DFT results

crystal, symmetry, case, experiment, theory, remark, result
monoclinic KRbLaYTe₄, "P2/m, monoclinic", "(001) biaxial strain, ε∥ = +1.6%, ε⊥ = 0", -, DFT (r2SCAN), without LO-TO splitting, top optical phonon 157 cm⁻¹
tetragonal BaSc₂O₂, "I4/mmm, tetragonal", -, -, DFT (LDA), -, density of states within about 0.2 eV of the Fermi level 0.617 states/eV per atom
monoclinic Y₆C₃Se₂S, "C2/m, monoclinic", biaxially strained by +1% in the (001) plane, -, r2SCAN+D3(BJ)-ATM, -, "energy relative to the unstrained cell 2.821 meV/atom; mean in-plane stress, positive in tension 2.282 GPa"
orthorhombic Ta₂NbVS₈, "Pmm2, orthorhombic", -, -, r2SCAN+rVV10, -, energy of formation -1.25 eV per atom
Cs2AuAs, Cmcm, at 8 GPa, -, DFT (r2SCAN), -, lowest optical phonon at the zone centre (negative if imaginary) 49.88 cm⁻¹
monoclinic Ca₃Sn₂PbTe₆, "C2/m, monoclinic", -, -, r2SCAN-L, -, hole mass (harmonic mean over directions) 0.096 m_e; energy of mixing from CaSnTe2 and CaPbTe2 in the P4/mmm structure 0.538 meV/atom
tetragonal TaMoN, "P4/nmm, tetragonal", -, volume 12.34 Å³/atom (diffraction), HISS+SOC, -, volume 12.1 Å³ per atom
hexagonal VNbC₂, "P-6m2, hexagonal", -, -, rMS-RPBEl, -, volume 12.0 Å³ per atom
orthorhombic Ta₃W₂Mo, "Cmm2, orthorhombic", -, -, DFT-PBEsol, -, lowest optical phonon at the zone centre (negative if imaginary) 60.21 cm⁻¹; electron-phonon coupling constant λ 0.403; electrons' mean free path at 300 K 9.855 nm
delafossite ScCuO₂, "R-3m, rhombohedral", "-3.6% strain along [0001], no Poisson relaxation", "unstrained ScCuO2 (3-layer polytype, R-3m): optical gap 3.88 eV (powder, UV-vis absorption spectra)", hybrid DFT (HSE06), -, computed smallest direct gap 3.654 eV
orthorhombic Sr₃Ga₂SnGe, "Imm2, orthorhombic", -, -, DFT-PBEsol, -, computed band gap 0.00 eV
rhombohedral SrMg₂TeO₆, "R-3, rhombohedral", at 2.5 gigapascals, -, DFT (LDA), -, volume 12.2 Å³ per atom